First-principles data

## hexagonal neodymium nitride (P63mc)
DFT-LDA results
bulk modulus: 123 GPa
measured: NdN (Fm-3m): bulk modulus 146 GPa (high-pressure powder X-ray diffraction)

## orthorhombic Y4Ni3ZrO14 (Pmna)
Boltzmann equation in r2SCAN+U results
share of the lattice thermal conductivity that is tunnelling between modes at 300 K by the Boltzmann equation in r2SCAN+U: 16.39 %
ratio of the best direction's lattice thermal conductivity to the worst's at 300 K by the Boltzmann equation in r2SCAN+U: 1.30
lattice thermal conductivity in its worst direction at 300 K by the Boltzmann equation in r2SCAN+U: 3.12 W/(m K)
mean width of the phonons, as a share of their frequency, in r2SCAN+U at 300 K: 3.0 %
mean lattice thermal conductivity in r2SCAN+U at 300 K: 3.73 W/(m K)

## trigonal YScBe2B2 (P-3m1)
r2SCAN meta-GGA results
density: 3.75 g/cm³
cohesive energy: 5.00 eV/atom
states at Fermi level: 0.288 per eV per atom

## rhombohedral RhSeBr (R3m)
vdW-DF-cx results
energy of formation: -0.42 eV per atom

## HfTaC2 (R-3m)
G₀W₀@r2SCAN results
lifetime of electrons at 2 eV by G0W0: 10.5 fs
inelastic mean free path of electrons at 2 eV by G0W0: 8.2 nm
inelastic mean free path of electrons at 5 eV by G0W0: 1.8 nm
lifetime of holes at 2 eV by G0W0: 17.7 fs
inelastic mean free path of holes at 2 eV by G0W0: 13.2 nm

## Mn2Be6SnAs6 (P-31m)
r2SCAN meta-GGA results
volume: 16.5 Å³ per atom

## hexagonal TiMoB4 (P6/mmm)
r2SCAN meta-GGA results
shear modulus: 225 GPa
Young's modulus: 535 GPa

## rhombohedral ZnPdO3 (R3c)
r2SCAN+rVV10 results
shear modulus: 85 GPa
Young's modulus: 224 GPa

## rhombohedral Ta5C4S2 (R-3m)
r2SCAN+D4 results
shear modulus: 71 GPa
Young's modulus: 175 GPa

## rhombohedral Po3Te2 (R-3m)
r2SCAN, from the Fermi surface results
mean plasma frequency in r2SCAN: 9.39 eV

## orthorhombic HfSn2S4 (Pbam), (100) face
r2SCAN+rVV10 results
surface energy: 0.20 J/m²

## Cs2Cu7Nb3Te12 (Imm2), temperature: 300, bands: hse06, carriers: electrons, doping: 19
AMSET without the carriers' screening of phonons (r2SCAN's bands fitted to HSE06's, with spin-orbit coupling) results
Seebeck coefficient with 10¹⁹ electrons per cm³ at 300 K by AMSET: -382 μV/K
peak power factor with electrons at 300 K by AMSET: 3.6 μW/(cm K²)
peak power factor with electrons at 300 K by AMSET along the best axis: 6.8 μW/(cm K²)
ratio of the best axis's peak power factor with electrons at 300 K by AMSET to the worst axis's at that doping: 20.7
peak figure of merit with electrons at 300 K for an assumed lattice: 0.10

## Ba2NiTeO6 (Fm-3m), (111) surface
r2SCAN+U results
remark: may be polar
surface energy: 1.58 J/m²

## YMnTe4 (P4/nmm)
r2SCAN+rVV10 results
width of the clear window above the lowest plasmon: 0.00 eV
width of the hyperbolic range of photon energy: 1.66 eV
chroma C*: 21
lightness L*: 56
redness a*: 17
yellowness b*: -12

## tetragonal Li19Cu2Zn3Si8 (P-4)
DFT (PBEsol) results
bulk modulus: 52 GPa

## orthorhombic Pd4H3 (Cmmm), (100) face
r2SCAN meta-GGA results
surface energy: 1.05 J/m²

## monoclinic Se8S (C2)
r2SCAN+rVV10 results
lattice thermal conductivity along a at 300 K by the Boltzmann equation in r2SCAN: 0.68 W/(m K)
lattice thermal conductivity along b at 300 K by the Boltzmann equation in r2SCAN: 0.64 W/(m K)
lattice thermal conductivity along c at 300 K by the Boltzmann equation in r2SCAN: 3.47 W/(m K)
free path beyond which half of the heat is carried at 300 K by the Boltzmann equation in r2SCAN: 8.8 nm
mean lattice thermal conductivity with one isotope of each element at 300 K by the Boltzmann equation in r2SCAN: 1.62 W/(m K)
share of the heat-carrying phonons' scattering that is by four-phonon collisions at 300 K by the Boltzmann equation in r2SCAN: 14.4 %

## LiAlSi3As4 (Pmc21)
HSE06 hybrid DFT results
calculated band gap: 1.06 eV

## monoclinic Cd4SbP3 (P21), (001) face
r2SCAN+rVV10 results
ionization potential: 4.64 eV

## orthorhombic CsBaVO4 (Pnma), (101) face
r2SCAN meta-GGA results
ionization potential: 4.94 eV

## IrSi2 (Cmce)
r2SCAN, with independent particles results
film's extinction coefficient k at 365 nm: 2.09
film's refractive index n at 365 nm: 3.24

## Sn2Ta2O9 (C2/c)
r2SCAN meta-GGA results
bulk modulus: 156 GPa

## orthorhombic Ca2GaAlO5 (Ima2)
r2SCAN meta-GGA results
largest coupling of a longitudinal thickness vibration: 1.6 %
largest longitudinal piezoelectric strain coefficient: 4.8 pC/N
largest longitudinal piezoelectric stress coefficient: 0.76 C/m²
largest transverse coefficient e31,f of a clamped film: 0.89 C/m²
largest longitudinal piezoelectric voltage coefficient: 35.5 mV m/N
largest harvesting figure e31,f²/ε: 6.1 GPa

## tetragonal LiMgSb (P4/nmm), temperature: 900, bands: hse06, carriers: holes, doping: 19
phonons at Γ and the response to a field (r2SCAN+rVV10) results
polar phonon's effective energy: 23 meV

## In2Se3 (R3m), (11-20) surface
r2SCAN meta-GGA results
surface energy: 0.39 J/m²

## CaAlO(BO3) (Ccc2)
r2SCAN meta-GGA results
net moment: 0.00 μB per atom

## NbC8 (P6/mmm), (10-12) surface
r2SCAN meta-GGA results
work function: 4.40 eV

## monoclinic SrTa2Si4O14 (Cm)
a learned potential, harmonic, on a structure that the potential relaxed and DFT didn't results
lowest optical phonon at Γ (negative if imaginary) by a learned potential: 30 cm⁻¹
highest phonon at Γ without the LO shift by a learned potential: 1231 cm⁻¹
lowest phonon among the waves that double the cell (negative if imaginary) by a learned potential: -43 cm⁻¹
most imaginary phonon (negative, or 0 if there is none) by a learned potential: -43 cm⁻¹
top of the phonon spectrum by a learned potential: 1296 cm⁻¹

## trigonal Te7S (P3221), temperature: 600, bands: hse06, carriers: electrons, doping: 19
perturbation theory (r2SCAN) results
electronic permittivity, as AMSET was given it: 27.0

## rhombohedral Rb4Au7Sn2 (R-3m)
phonons alone in r2SCAN, at 300 K results
mean free path of electrons at 300 K in r2SCAN: 5.5 nm

## hexagonal HgTaSe2 (P-6m2), (0001) face
r2SCAN+rVV10 results
surface energy: 0.19 J/m²

## monoclinic silicon telluride (C2), temperature: 600, bands: hse06, carriers: electrons, doping: 19
AMSET without the carriers' screening of phonons (r2SCAN's bands fitted to HSE06's, with spin-orbit coupling) results
Seebeck coefficient with 10¹⁹ electrons per cm³ at 600 K by AMSET: -397 μV/K
peak power factor with electrons at 600 K by AMSET: 18.3 μW/(cm K²)
peak power factor with electrons at 600 K by AMSET along the best axis: 36.4 μW/(cm K²)
ratio of the best axis's peak power factor with electrons at 600 K by AMSET to the worst axis's at that doping: 12.9
peak figure of merit with electrons at 600 K for an assumed lattice: 0.74